## Cu3Au-type PdAu3
PBEsol results
volume: 16.3 Å³ per atom

## Y-124 (Y-124)
LDA results
volume: 12.7 Å³ per atom
experiment: volume 13.42 Å³/atom (11 K, diffraction)

## orthorhombic Sb2Se3 (Pnma)
vdW-DF-cx results
longitudinal speed of sound: 2.94 km/s
transverse speed of sound: 1.62 km/s
Debye temperature: 176 K
experiment: Debye temperature 240 K (80 K)

## orthorhombic BeSiN2 (Pna21)
MS2 results
elastic constant C33: 544 GPa
elastic constant C44: 164 GPa
elastic constant C66: 192 GPa

## perovskite YTiO3
PBEsol, Reuss's bound at 300 K, on the crystal relaxed again in that results
bulk modulus: 188 GPa
experiment: bulk modulus 163 GPa (orthorhombic perovskite (GdFeO3 type), 295 K, synchrotron powder XRD in diamond-anvil cell)

## blue vitriol (CuSO4·5H2O)
r2SCAN+rVV10 results
cohesive energy: 3.82 eV per atom

## orthorhombic Cs2Cd3Te4 (Ibam, No. 72)
rev-vdW-DF2 results
volume: 38.2 Å³ per atom
experiment: volume 37.08 Å³/atom (diffraction)

## sillenite bismuth silicon oxide
r2SCANh results
volume: 15.7 Å³ per atom
experiment: volume 15.63 Å³/atom (diffraction)

## ThRh3 (Pm-3m)
HSE06 results
volume: 17.1 Å³ per atom
experiment: volume 17.73 Å³/atom (diffraction)

## hexagonal titanium silicon carbide (P63/mmc, No. 194)
vdW-DF3-opt2 results
formation energy: -0.91 eV per atom

## cubic iron monoaluminide (Pm-3m, No. 221)
optB86b-vdW results
spin moment of Fe: 0.70 μB
experiment: ordered moment 0 μB (for Fe)

## diyttrium carbide electride (R-3m, No. 166)
r2SCAN+D3 results
magnetic moment: 0.10 μB per atom

## triclinic Hg7InS6Cl5 (P-1, No. 2), lattice parameters and atomic positions from r2SCAN+rVV10
DD-RSH-CAM with spin-orbit coupling results
computed band gap: 3.09 eV
experiment: Hg7InS6Cl5 (triclinic): band gap 2.54 eV

## orthorhombic TlHgCl3 (Pnma, No. 62)
revPBE+D3 results
remark: D3 may have made this false
formation energy: -0.96 eV per atom

## orthorhombic molybdenum borocarbide (Cmcm, No. 63)
rVV10 results
lattice constant a: 3.125 Å
lattice constant b: 17.600 Å
lattice constant c: 3.090 Å

## monoclinic KClO3 (P21/m)
vdW-DF2 results
formation energy: -0.78 eV per atom
experiment: formation enthalpy -93.5 kcal/mol (monoclinic, 298 K)